Formula	Symmetry	Case	Theory	Remark	Result	observed
manganese nickel silver phosphide (Mn3Ni2AgP3)	Amm2, #38	-	DFT-PBEsol	-	formation energy from the elements -0.3 eV per atom	-
low-temperature 4H-SrMnO3	-	(001) biaxial strain, ε = -1.5%	DFT-PBE	not the ground state	computed band gap 0.8 eV	SrMnO3 (4H hexagonal perovskite, P63/mmc): band gap = 2.5 eV (film, UV-Vis transmission)
β-tridymite SiO2	P63/mmc	-	MACE-MPA-0 (machine-learned potential)	-	atomic volume 17 A^3/atom	volume = 15.23 Å³/atom (diffraction)
strontium silver copper oxide (Sr4AgCuO8)	C2/m, #12	-	MACE-MPA-0 (machine-learned potential)	without LO-TO splitting	highest optical phonon frequency at Γ 592 cm^-1	-
platinum palladium silicide (PtPdSi)	Amm2, #38	(001) biaxial strain, ε = +0.8%	DFT (LDA)	-	D(E) averaged from about 0.2 eV below to about 0.2 eV above EF 0.218 states/eV per atom	-
SrAu2	P6/mmm	-0.5% biaxial strain in the (0001) plane	PET-OMAD-S (machine-learned potential)	-	atomic volume 24 A^3/atom	unstrained SrAu2 (Imma): volume = 24.15 Å³/atom (diffraction)
Co-Ag compound Co4Ag	C2, #5	-	EAM (force field)	-	shear modulus (VRH average) 46.60 GPa; Hill-averaged Young's modulus 127.6 GPa; νH 0.369; longitudinal wave speed cL in a polycrystal 4.945 km/s; shear sound speed (polycrystalline) 2.255 km/s; Debye temperature (elastic) 326.5 K	-
InGaBi2	P3m1	-	PBE+D3(BJ)	-	D(E) averaged from about 0.2 eV below to about 0.2 eV above EF 0.083 states/eV per atom	-
cobalt sulfide (CoS2)	Pa-3, #205	-	DFT (LDA)	-	magnetic moment 0.0 μB/atom	saturation moment per atom = 0.3033 μB (pyrite, single crystal, magnetometry)
potassium scandium zirconium oxide (KScZr2O6)	Pmm2, #25	-	MACE-MPA-0 (machine-learned potential)	-	atomic volume 15 A^3/atom	-
Pb3S2Se	P-3m1, #164	uniaxial strain ∥ [11-20]: -0.75%	DFT-PBEsol	doubtful: the gap is so narrow that the bands may be crossed or inverted	computed minimum direct band gap 0.171 eV	-
In2NP	P-3m1, #164	-	DFT-r2SCAN	-	D(E) averaged from about 0.2 eV below to about 0.2 eV above EF 0.336 states/eV per atom	-
nickel zinc oxide (Ni4ZnO5)	C2/m, #12	-	PBE+U	-	magnetic moment 0.0 μB/atom	-
hafnium zirconium nitride (Hf3ZrN4)	Imm2, #44	uniaxial ε_[010] = +2%, ε⊥ = 0	TPSS	-	D(E) averaged from about 0.2 eV below to about 0.2 eV above EF 0.267 states/eV per atom	-
InTe	P-6m2	-	DFT-PBE	doubtful: it includes the strain energy of another functional's geometry	energy difference ΔE with respect to the C2/m phase -48.90 meV/atom	-
hafnium zirconium molybdenum nitride (HfZrMo4N6)	P312, #149	(0001) biaxial strain, ε = +1%	PET-OMAD-S (machine-learned potential)	-	atomic volume 11 A^3/atom	-
NbN	Fm-3m	on the lattice of ZrN	PET-OMat-S (machine-learned potential)	-	bulk elastic modulus 192 GPa	NbN (Fm-3m): bulk modulus = 319 GPa (on a polycrystal)
Bi2SeTe2	-	nanosheet	DFT-PBEsol	-	ionisation energy 5.4 eV	-
PbSi3Ge4	P3m1, #156	-	SevenNet-0 (machine-learned potential)	doubtful: it relaxed to a cell whose proportions differ from the given one's by over 8%	elastic stiffness constant C44 7.25 GPa; νH 0.387; longitudinal wave speed cL in a polycrystal 3.792 km/s; shear sound speed (polycrystalline) 1.628 km/s; Debye temperature (elastic) 188.7 K	-
lanthanum aluminum oxide (LaAl3O6)	R3, #146	in the unit cell of InAl3O6	MACE-MPA-0 (machine-learned potential)	-	bulk elastic modulus 238 GPa	-
yttrium scandium aluminum nitride (YSc2AlN4)	Cmme, #67	-	DFT-r2SCAN	-	atomic volume 12 A^3/atom	-
cubic diamond (C)	-	(001) in-plane biaxial strain of -1.5%, no out-of-plane cell relaxation	PBE+D4	-	static εr 6	unstrained C (diamond, Fd-3m): static permittivity = 5.87 (300 K, type I)
Al2B4N5Sb	P-3m1, #164	-	PBE+D3(BJ)	-	D(E) averaged from about 0.4 eV below to about 0.4 eV above EF 0.272 states/eV per atom	-
Mg2HgSe2S	Cmc21, #36	-	PET-OMAD-S (machine-learned potential)	without LO-TO splitting	highest optical phonon frequency at Γ 338 cm^-1	-
strontium scandium cobalt oxide (Sr4Sc2Co2O9)	Fmmm, #69	-	PBE+U	-	formation energy from the elements -2.9 eV per atom	-
indium aluminum nitride (InAl3N4)	P3m1, #156	in the unit cell of GaAl3N4	DFT-PBE	-	mean nearest-neighbor separation 1.872 Å; mean distance between the indium site and the 4 closest atoms 2.061 Å	-
FeYAsS	P4/nmm, #129	AFM stacking of FM (110) layers	PW91	-	magnetic moment 0.0 μB/atom	-
Ag2Mg2CS	P4mm, #99	in the unit cell of Na2Mg2CS	DFT-PBEsol	-	mean nearest-neighbor separation 2.237 Å; average distance from the Ag site to the atoms in its nearest-neighbour shell 3.017 Å	-
ruthenium nitride (Ru2N)	R-3m, #166	-	PET-MAD-S 1.6 (machine-learned potential)	-	atomic volume 11 A^3/atom	-
SiBr3	C2/m, #12	-	DFT-HSE06	-	computed minimum direct band gap 5.126 eV	-
nickel chloride (NiCl2)	-	nanosheet, biaxial strain ε∥ = +2.4%	DFT-PBE	-	electron affinity (EA) 5.6 eV	-
titanium vanadium oxide (TiVO4)	Pnc2, #30	uniaxial strain ∥ [001]: -3%	DFT-PBEsol	-	atomic volume 10 A^3/atom	-